Simulation summary

BeHg4Se5 [I-4] ((001) biaxial strain, ε = -1%) was studied in HSE06, where its calculated smallest direct gap equals 0.582 eV, its energy relative to the unstrained cell equals 0.967 meV/atom and its mean in-plane stress, positive in tension equals -0.599 GPa.
Within rVV10, SbS2 [C2/m] is found to have a calculated smallest direct gap of 0.768 eV.
Within evGW0@PBEsol, SrSn4Se2S3 [Immm] (in the unit cell of SrPb4Se2S3) is found to have a calculated smallest direct gap of 0.607 eV.
Within HSE06+D3(BJ), HfTi2SSe5 [P3m1] (remark: doubtful) is found to have a calculated smallest direct gap of 0.662 eV.
LiHgBiF6 [P3] was studied in DSH, where its calculated smallest direct gap equals 7.397 eV.
HgF2 [Pnma] (+2% uniaxial strain along [100]) was studied in r²SCAN, where its calculated smallest direct gap equals 1.356 eV.
Sr2ZnCdO2Se2 [Cm] (in the unit cell of Sr2ZnCdO2Te2) was studied in HSE06, where its calculated smallest direct gap equals 2.431 eV.
MgPb4Se5 [R3m] was studied in GW (G0W0 from r²SCAN), where its calculated smallest direct gap equals 1.704 eV.
Within LDA, LaAuSO2 [P2_1] is found to have a calculated smallest direct gap of 1.313 eV.
TeAsBr [P3m1] was studied in PBE0, where its calculated smallest direct gap equals 2.307 eV.
CdHg2Zn2Se5 [I-4m2] was studied in HSE06, where its calculated smallest direct gap equals 0.927 eV.
Within HSE06, BaAg2TiF8 [P2/m] ((100) biaxial strain, ε = +0.75%) is found to have a calculated smallest direct gap of 3.870 eV.
Within HSE06, LaRhTe [F-43m] (in the unit cell of ScRhTe) is found to have a calculated smallest direct gap of 1.581 eV.
Within HSE06, InGa2N3 [I-4m2] (ε_[001] = +1.5%, uniaxial) is found to have a calculated smallest direct gap of 1.755 eV.
Within evGW0@r²SCAN, Rb2ZrCl6 [P-3m1] is found to have a calculated smallest direct gap of 6.734 eV.
Within BEEF-vdW, Ti2SSeTe2 [Pm] (in the unit cell of Hf2SSeTe2) (remark: doubtful: the gap is so narrow that the bands may be crossed or inverted) is found to have a calculated smallest direct gap of 0.069 eV.
Within GLLB-SC, Pb3ZnSTe3 [Amm2] is found to have a calculated smallest direct gap of 1.556 eV.
chalcopyrite-type ZnGeP2 ((110) biaxial strain, ε = -1%) was studied in HSE06, where its calculated smallest direct gap equals 1.941 eV, its energy relative to the unstrained cell equals 2.323 meV/atom and its mean in-plane stress, positive in tension equals -1.871 GPa. In experiments on unstrained ZnGeP2 (chalcopyrite, I-42d), the smallest direct gap is 2.37 eV (300 K, A transition, pseudodirect material).
K5H4F [R-3m] (sheared by +3.6% between the [0001] and [11-20] axes) was studied in HSE06, where its calculated smallest direct gap equals 4.742 eV, its energy relative to the unstrained cell equals 1.140 meV/atom and its shear stress equals 0.463 GPa.
Within HLE17, ZnGeN2 [R-3m] ((10-10) plane strained biaxially by +2%, remaining dimensions unchanged) is found to have a calculated smallest direct gap of 1.442 eV. Experimentally, unstrained ZnGeN2 (Pna21) has a band gap of 3.4 eV (direct).
NaCdPO4 [I-4] ((100) biaxial strain, ε = +1.5%) was studied in DD-RSH-CAM, where its calculated smallest direct gap equals 8.320 eV.
Within r²SCANh, InTe [R3m] is found to have a calculated smallest direct gap of 1.107 eV. When InTe (tetragonal TlSe-type, I4/mcm) is measured, the band gap is 0.4 eV (77 K, scanning tunnelling spectroscopy).
Within HSE06, Hf2VIrO8 [Cmm2] (on the lattice of Hf2NbIrO8) is found to have a calculated smallest direct gap of 1.268 eV.
Within sX-LDA, HfOsIrAl [F-43m] is found to have a calculated smallest direct gap of 0.325 eV.